First-principles data

BiTeCl [P63mc], +1.5% uniaxial strain along [0001] by r²SCAN+SOC → hole effective mass (harmonic mean over directions) 0.479 m₀
ordered AlP₀.₅As₀.₅ [R3m] by hybrid DFT (HSE06) → theoretical E_g^dir 2.924 eV
perovskite SrTaNO₂ by DFT (PBEsol) → cell length a 5.595 angstrom, length of lattice vector c 8.201 angstrom, ρ 8.140 g/cc, mean nearest-neighbour (NN) spacing 2.138 angstrom, shortest O–X distance (X in the first shell) 2.019 angstrom, longest O bond length in the first coordination shell 2.019 angstrom [experiment: a = 5.7, c = 8.078 Å (powder, X-ray diffraction)]
WC-type NbN [P-6m2] by optB88-vdW → average volume per atom 11.0 Å3/atom [experiment: volume = 10.44 Å³/atom (diffraction)]
CoAu₂Ag [C2/m] by PET-OMat-S (machine-learned potential) → average volume per atom 16.4 Å3/atom
Cd3CoSe2S2 [Amm2], spins alternating (001) planes by DFT (PBE) → theoretical band gap E_g 0.38 eV
Pt₂Ge [P6₃/mmc] by DFT (PBE) → average volume per atom 16.0 Å3/atom
CeLaFe₄ [F4̄3m] by PET-OMat-S (machine-learned potential) → average volume per atom 16.7 Å3/atom
Ag2InGaO4 [P2/m] by r²SCAN+D4 → θ_D from elastic constants 326.9 K
CaCdF₂I₂ [R3̄m] by DFT (PBE) → average volume per atom 35.8 Å3/atom
half-Heusler ScNiSb [F-43m] by WC → theoretical E_g^dir 1.255 eV
lanthanum yttriate (LaYO₃) [P3̄m1] by rVV10 → CBM effective mass 1.04 m₀
AlBN₂ [P3m1], -1.5% biaxial strain parallel to (0001) by PET-MAD-S 1.6 (machine-learned potential) → average volume per atom 7.9 Å3/atom
zinc germanium dinitride (ZnGeN₂) [Pna2₁], in the ZnSiN₂ lattice by DFT (PBE) → hole effective mass (harmonic mean over directions) 0.547 m₀
Li₃La [Fm3̄m] by DFT (PBEsol) → density of electronic states g(E) within roughly 0.2 eV on either side of the Fermi level 1.229 states/eV per atom, Fermi-surface average of v_F 2.033 10⁵ m/s
scotlandite (lead sulphite) by SevenNet-0 (machine-learned potential) → average volume per atom 15.5 Å3/atom [experiment: volume = 14.77 Å³/atom (diffraction)]
zinc-blende AlP [F-43m], -4.5% uniaxial strain along [110] by GFN1-xTB (tight binding) (remark: without LO-TO splitting) → highest Γ-point phonon frequency 392 cm-1 [experiment: unstrained AlP (zincblende, F-43m): zone-centre TO phonon = 54.5 meV, or 440 cm⁻¹]
ordered Sn₀.₇₅Si₀.₂₅Se₂ [Immm] by DFT (PBE) → density of electronic states g(E) within roughly 0.4 eV on either side of the Fermi level 0.365 states/eV per atom
PbSn₄S₅ [I4/mmm] by DFT (PBEsol) → elastic stiffness coefficient c44 17.17 GPa, ν (Hill average) 0.278, longitudinal wave velocity of the polycrystalline aggregate 4.222 km s⁻¹, transverse elastic wave velocity in the polycrystal 2.339 km s⁻¹, θ_D from elastic constants 268.8 K
ordered Mg₀.₄Zn₀.₆O [I4̄m2], uniaxial strain ε = +1.5% along [001] by DFT (PBEsol) (remark: doubtful: the differences between the cells may be largely numerical noise or rounding) → CBM effective mass 0.23 m₀
Hf3TiO8 [P-4m2], on the lattice of Hf3ZrO8 by DFT (PBE) → hole effective mass (harmonic mean over directions) 1.585 m₀
VPd₃Ni₂SiGe₂ [Pm], -2.4% biaxial strain parallel to (001) by DFT (PBEsol) → theoretical band gap E_g 0.00 eV
hexagonal diyttrium dioxide sulfide by DFT (PBEsol) → lowest optical phonon frequency at Γ (imaginary shown as negative) 140.7 cm-1
ZrSnTe₄ [P3̄m1] by PBE+D3(BJ) → density of electronic states g(E) within roughly 0.2 eV on either side of the Fermi level 0.362 states/eV per atom, isotropic shear modulus μ (Hill approximation) 14.11 GPa, Young's modulus (Voigt–Reuss–Hill average) 37.10 GPa, elastic stiffness coefficient c11 72.04 GPa, elastic stiffness coefficient c12 21.82 GPa, elastic stiffness coefficient c13 18.62 GPa
CaTaFe₄ [F4̄3m] by rev-vdW-DF2 → magnetization M 0.96 μB/atom
Sc2YN3 [C2/m] by DFT (PBEsol) (remark: doubtful: it includes the strain energy of another functional's geometry) → enthalpy of formation -1.95 eV atom⁻¹
In2GaPAs2 [P3m1] by DFT (PBEsol) → average volume per atom 25.4 Å3/atom
Li3Ag [Fm-3m], +1.6% biaxial strain in the (001) plane by DFT (PBEsol) (remark: without LO-TO splitting) → highest Γ-point phonon frequency 368 cm-1
In4Se3S [P3m1], +6.75% shear strain between [11-20] and [0001] by PBEsol+D3 → theoretical E_g^dir 0.390 eV
YScAlN₃ [P3m1] by DFT (PBEsol) → average volume per atom 11.2 Å3/atom
ordered Si₀.₅Ge₀.₅ [Cm], uniaxial strain ε = -1.2% along [010] by Tersoff (force field) → strain energy 1.367 meV per atom, applied uniaxial stress (σ > 0 for tension) -1.715 GPa
HgMnF₄ [P4̄3m] by revPBE (remark: doubtful: the gap is so narrow that the bands may be inverted) → hole effective mass (harmonic mean over directions) 0.850 m₀